Computed values

| Compound | Space group | System | Functional | Volume [Å³ per atom] | experimental value |
|---|---|---|---|---|---|
| PbScY | I4/mmm | -0.75% biaxial strain in the (001) plane | DFT (PBE) | 27.2 | - |
| t-hafnium(IV) oxide | - | +1% uniaxial strain along [001] | DFT (PBE) | 11.3 | unstrained HfO2 (P21/c): volume = 11.53 Å³/atom (diffraction) |
| NbSi2C3 | P3m1 | - | DFT-LDA | 11.4 | - |
| SrBaF4 | P4/nmm | - | DFT (PBEsol) | 17.6 | - |